As4 Ge1 Sn1 Zn2 [Fmm2] by DFT-r2SCAN → volumetric mass density 5.411 g/cc, avg. NN distance rNN 2.470 Å
Ni1 Ta5 [Cmmm] by PET-OMat-S (machine-learned potential) → bulk elastic modulus 194 GPa
C32H16B2Co2O8 [P-1] by DFT-HSE06 → computed VBM–CBM gap 2.69 eV
Fe3 Ga1 Ge2 [P6/mmm] by PET-OMat-S (machine-learned potential) → volume per atom 14.5 Å3/atom
Zn2PN3 [Cmc21], +1.2% uniaxial strain along [100] by PET-OMAD-S (machine-learned potential) → strain energy per atom 1.207 meV atom⁻¹, tension-positive uniaxial stress 3.040 GPa
Cd2 Cl8 K2 Pd1 [C2/m] by DFT-HSE06 (remark: doubtful) → electron effective mass m* 2.59 m_0
Ba1 F6 Rb1 Rh1 [F-43m] by DFT-HSE06 → lattice parameter a 8.337 Å, volumetric mass density 5.040 g/cc, avg. NN distance rNN 2.185 Å
Al1 Co1 Cu1 [P3m1] by DFT-r2SCAN → C13 82.42 GPa, C33 276.8 GPa, C44 69.87 GPa, max. atomic spin moment ms 2.009 Bohr magnetons, VRH Poisson's ratio 0.277, speed of sound (longitudinal, polycrystalline) 6.070 km/s
ordered Hf0.5Zr0.5O2 [I41/a], -1% equibiaxial strain in (001) by DFT-PBEsol (remark: without LO-TO splitting) → top zone-centre optical mode 716 1/cm
I1 Ni1 Sr2 [P21/m] by DFT-PBEsol → lattice parameter a 6.554 Å, cell parameter along the b axis 4.220 Å, unit-cell edge length c 9.305 Å, volumetric mass density 4.732 g/cc, avg. NN distance rNN 2.951 Å, lattice parameter β (conventional cell) 100.2 deg
magnesium germanide [Pnma], -0.8% equibiaxial strain in (001) by DFT-HSE06 → computed VBM–CBM gap 0.00 eV; vs experiment: unstrained Mg2Ge (cubic, Fm-3m): band gap 0.55 eV
InZrN2 [P4/mmm] by DFT-PBEsol → bulk elastic modulus 200 GPa
ordered Mo0.5W0.5O3 [P4mm] by DFT-r2SCAN → volume per atom 14.1 Å3/atom
Fe1 Mn1 Ni3 Pd3 [C2/m] by DFT-r2SCAN → average DOS within approximately ±0.2 eV of the Fermi level 0.564 states/eV per atom, spin polarization ratio near the Fermi energy -52.89 %, polycrystalline shear modulus in the Voigt-Reuss-Hill approximation 87.39 GPa, Young's modulus (Voigt–Reuss–Hill average) 226.3 GPa, max. atomic spin moment ms 3.971 Bohr magnetons, VRH Poisson's ratio 0.295
L12 MnPt3 [Pm-3m] by DFT-PBEsol → bulk elastic modulus 251 GPa
O3 Pt1 Sr1 [P63/mmc] by DFT-r2SCAN → volume per atom 14.0 Å3/atom
TiNb2WCo2 [I4mm], -1.5% biaxial strain in the (001) plane by HISS → volume per atom 14.3 Å3/atom
Pb1 Se1 Sn1 Te1 [P4mm], uniaxially strained by +3% along [001], zero transverse strain by DFT-PBEsol (remark: doubtful) → strain energy per atom 5.534 meV atom⁻¹
ordered GeS1.5Se0.5 [Cm] by CAM-B3LYP → computed min. direct gap 5.678 eV
In1 La1 Ni4 [Cmmm] by PET-OMat-S (machine-learned potential) → E_form -0.31 eV per atom
CuAu-type In0.5Ga0.5P, using the InAlP2 cell parameters by DFT-r2SCAN → hole eff. mass (directional harmonic avg.) 0.202 m_0
Zr4Ni5Au3Sn4 [P-43m] by LDA (VWN) (remark: doubtful) → average DOS within approximately ±0.4 eV of the Fermi level 0.397 states/eV per atom
D022 tantalum trialuminide [I4/mmm] by DFT-r2SCAN → volume per atom 15.6 Å3/atom; vs experiment: volume 15.75 Å³/atom (293 K, diffraction)
Ba3 O4 Pt1 [R-3c] by DFT-r2SCAN → average DOS within approximately ±0.4 eV of the Fermi level 0.672 states/eV per atom